1. SbAt₃Cl₈ (P1̄, #2): r²SCAN+rVV10 computed least direct gap 0.98 eV, computed band gap with spin-orbit coupling 0.70 eV, computed least direct gap with spin-orbit coupling 0.71 eV
2. HP-KB3O5 (C2/c): DFT (r2SCAN) computed least direct gap 6.55 eV
3. K2NaCdF6 (P21/c): hybrid DFT (HSE06) computed least direct gap 0.44 eV
4. C₃H₈S₂ (P2₁/c, #14): r²SCAN+rVV10 computed least direct gap 4.27 eV
5. Ba₂FeS₃ (Pnma, #62): r²SCAN+rVV10 computed least direct gap 0.75 eV
6. Mn₃In₂Br₈ (C2/m, #12): hybrid DFT (HSE06) computed least direct gap 3.80 eV
7. BaMnPuO6 (P-31c): hybrid DFT (HSE06) computed least direct gap 2.62 eV
8. BiAuOS (P21): hybrid DFT (HSE06) computed least direct gap 1.98 eV, computed band gap with spin-orbit coupling 1.60 eV, computed least direct gap with spin-orbit coupling 1.61 eV
9. RuP₂O₇ (P1̄, #2): hybrid DFT (HSE06) computed least direct gap 2.29 eV
10. Ca₂BN₂Cl (Pnma, #62): hybrid DFT (HSE06) computed least direct gap 4.60 eV, computed band gap with spin-orbit coupling 4.56 eV; vs experiment: band gap 3.99 eV (powder, diffuse reflectance)
11. Ba2CuPtO6 (P-3m1): hybrid DFT (HSE06) computed least direct gap 0.42 eV
12. C₁₂H₁₄O₄S₃ (P1̄, #2): hybrid DFT (HSE06) computed least direct gap 3.47 eV, computed band gap with spin-orbit coupling 3.39 eV
13. C3H12Ga2N2Se7 (P21): hybrid DFT (HSE06) computed least direct gap 2.55 eV, computed band gap with spin-orbit coupling 2.54 eV
14. SnSi7N10 (Pc): hybrid DFT (HSE06) computed least direct gap 4.14 eV, computed band gap with spin-orbit coupling 3.72 eV, computed least direct gap with spin-orbit coupling 4.10 eV
15. BaHgZnF₆ (P312, #149): DFT (r2SCAN) computed least direct gap 3.68 eV, computed band gap with spin-orbit coupling 3.42 eV
16. IrSbTe (Pca2₁, #29): DFT (r2SCAN) computed least direct gap 1.07 eV, computed band gap with spin-orbit coupling 0.72 eV
17. Cs₃RhCl₆ (C2/m, #12): hybrid DFT (HSE06) computed least direct gap 3.62 eV, computed band gap with spin-orbit coupling 3.56 eV
18. Ca2Br3Cl (C2/m): hybrid DFT (HSE06) computed least direct gap 6.01 eV, computed band gap with spin-orbit coupling 5.80 eV
19. Mg₃NF₃ (Pm3̄m, #221): hybrid DFT (HSE06) computed least direct gap 5.36 eV, computed band gap with spin-orbit coupling 5.36 eV
20. RbAgF₄ (I4/mcm, #140): hybrid DFT (HSE06) computed least direct gap 4.10 eV, computed band gap with spin-orbit coupling 3.97 eV
21. RbInPu2Br8 (P2/m): hybrid DFT (HSE06) computed least direct gap 2.62 eV
22. C₄H₅N₃BrCl (P1̄, #2): r²SCAN+rVV10 computed least direct gap 2.56 eV
23. Cs2LiF3 (C2/m): DFT (r2SCAN) computed least direct gap 6.94 eV
24. IrP₂O₇ (P1̄, #2): hybrid DFT (HSE06) computed least direct gap 1.83 eV
25. BeSiAsP (I212121): hybrid DFT (HSE06) computed least direct gap 1.72 eV, computed band gap with spin-orbit coupling 1.46 eV
26. Pt₃TeO₈ (P6₃mc, #186): DFT (r2SCAN) computed least direct gap 0.63 eV, computed band gap with spin-orbit coupling 0.45 eV
27. Ba₃BAsS₇ (Pnma, #62): hybrid DFT (HSE06) computed least direct gap 2.52 eV, computed band gap with spin-orbit coupling 2.52 eV
28. MnTiO3 (Pnma): hybrid DFT (HSE06) computed least direct gap 2.97 eV
29. ordered KBr₀.₆₂₅Cl₀.₃₇₅ (R3̄m, #166): hybrid DFT (HSE06) computed least direct gap 5.82 eV, computed band gap with spin-orbit coupling 5.65 eV, computed least direct gap with spin-orbit coupling 5.65 eV
30. K₂ThS₃ (C2/m, #12): r²SCAN+rVV10 computed least direct gap 3.40 eV, computed band gap with spin-orbit coupling 3.34 eV
31. CaMo2O4 (Fd-3m): GW (G0W0 from r²SCAN) computed least direct gap 2.77 eV, computed band gap with spin-orbit coupling 2.71 eV, quasiparticle weight at valence top 0.74, quasiparticle weight at conduction bottom 0.78
32. SrMn6O11 (Cmc21): hybrid DFT (HSE06) computed least direct gap 1.65 eV